{"formula": "spinel manganese ferrite", "xc": "r2SCAN+U+rVV10, quasi-harmonic to first order", "mean linear thermal expansion at 300 K by r2SCAN+U [10⁻⁶/K]": 6.0, "mean linear thermal expansion from 300 to 1000 K by r2SCAN+U [10⁻⁶/K]": 7.4, "mean Grüneisen parameter at 300 K by r2SCAN+U": 1.05, "thermal pressure coefficient at 300 K by r2SCAN+U [MPa/K]": 3.07, "measured": "linear thermal expansion coefficient = 12.11 10⁻⁶/K (spinel)"}
{"formula": "Mo2O3", "sg": "R-3c", "xc": "r2SCAN+U, quasi-harmonic to first order", "mean linear thermal expansion at 300 K by r2SCAN+U [10⁻⁶/K]": 3.4, "mean linear thermal expansion from 300 to 1000 K by r2SCAN+U [10⁻⁶/K]": 4.6, "mean Grüneisen parameter at 300 K by r2SCAN+U": 0.74, "thermal pressure coefficient at 300 K by r2SCAN+U [MPa/K]": 1.95}
{"formula": "γ-nickel orthosilicate", "xc": "r2SCAN+U, quasi-harmonic to first order", "mean linear thermal expansion at 300 K by r2SCAN+U [10⁻⁶/K]": 5.8, "mean linear thermal expansion from 300 to 1000 K by r2SCAN+U [10⁻⁶/K]": 7.4, "mean Grüneisen parameter at 300 K by r2SCAN+U": 1.24, "thermal pressure coefficient at 300 K by r2SCAN+U [MPa/K]": 3.80, "measured": "linear thermal expansion coefficient = 9.7 10⁻⁶/K (single crystal, 296 to 973 K, single-crystal X-ray diffraction)"}
{"formula": "CaLaCrTiO6", "sg": "Pc", "xc": "r2SCAN+U, quasi-harmonic to first order", "mean linear thermal expansion at 300 K by r2SCAN+U [10⁻⁶/K]": 7.9, "mean linear thermal expansion from 300 to 1000 K by r2SCAN+U [10⁻⁶/K]": 9.4, "mean Grüneisen parameter at 300 K by r2SCAN+U": 1.58, "thermal pressure coefficient at 300 K by r2SCAN+U [MPa/K]": 4.43}